Calculated properties

formula, symmetry, case, method, remark, calculated bandgap [eV], experiment
PrAlSn, I41md, -, DFT-PBE, -, 0.00, -
CaCoNiAs2, I-4m2, -, AM05, -, 0.00, -
Sc3AlN4, Pmmm, +0.75% biaxial strain in the (100) plane, HSE03, -, 1.17, -
CaCl2-type calcium bromide, -, +2.4% biaxial strain in the (100) plane, B3LYP, -, 6.17, -
Co4HfNbSi4, Cmmm, -, DFT-PBE, -, 0.00, -
AuGaO2, P63/mmc, -, DFT-r2SCAN, doubtful: the gap is so narrow that the bands may be crossed or inverted, 0.12, -
Ga7N2P5, R3m, +1.5% biaxial strain in the (0001) plane, DFT-r2SCAN, -, 0.00, -
ScInO3, R3c, -, DFT-PBE, -, 2.96, -
TiSiN2O, Cc, -, GW (G0W0 from PBE), -, 4.36, -
aluminum arsenide (AlAs), -, -3% uniaxial strain along [111], DFT-PBEsol, -, 1.06, unstrained AlAs (F-43m): band gap 2.16 eV
WMo3S8, P-6m2, -, PBE0@PBE, -, 2.04, -
Zr4WC5, R-3m, -1.5% uniaxial strain along [0001], DFT-PBEsol, -, 0.00, -